{"compound": "Ba12Sr6Ca", "space_group": "R-3", "method": "DFT-r2SCAN", "volume [Å³/atom]": 64.3}
{"compound": "ZrZn2Si", "space_group": "P4/mmm", "method": "DFT-r2SCAN", "volume [Å³/atom]": 15.8}
{"compound": "Sc2AgIn3", "space_group": "Pmm2", "method": "DFT-r2SCAN", "volume [Å³/atom]": 21.9}
{"compound": "FeThBr6", "space_group": "C2/c", "method": "r2SCAN+U+rVV10", "volume [Å³/atom]": 32.5}
{"compound": "Y4GaSnN", "space_group": "Cmcm", "method": "DFT-r2SCAN", "volume [Å³/atom]": 24.3}
{"compound": "MgW4O12", "space_group": "P1", "method": "r2SCAN+U", "volume [Å³/atom]": 12.2}
{"compound": "Pd8AuTe2", "space_group": "C2/m", "method": "DFT-r2SCAN", "volume [Å³/atom]": 16.9}
{"compound": "BaU2S5", "space_group": "P21/c", "method": "DFT-r2SCAN", "volume [Å³/atom]": 24.0, "lab value": "volume 23.27 Å³/atom (100 K, diffraction)"}
{"compound": "AsIF8", "space_group": "C2/c", "method": "r2SCAN+rVV10", "volume [Å³/atom]": 15.5}
{"compound": "CsMgNpF6", "space_group": "Imma", "method": "DFT-r2SCAN", "volume [Å³/atom]": 17.0}
{"compound": "MgNiW2O8", "space_group": "P1", "method": "r2SCAN+U", "volume [Å³/atom]": 11.3}
{"compound": "Cu2Ge", "space_group": "Pnma", "method": "DFT-r2SCAN", "volume [Å³/atom]": 13.2}
{"compound": "BaCuCmO2(BO3)", "space_group": "P4bm", "method": "DFT-r2SCAN", "volume [Å³/atom]": 12.6}
{"compound": "Ni2PdPt6", "space_group": "C2/m", "method": "DFT-r2SCAN", "volume [Å³/atom]": 14.5}
{"compound": "LiCaUS4", "space_group": "Imma", "method": "r2SCAN+rVV10", "volume [Å³/atom]": 24.9}
{"compound": "Y6RuI10", "space_group": "P-1", "method": "r2SCAN+rVV10", "volume [Å³/atom]": 36.8}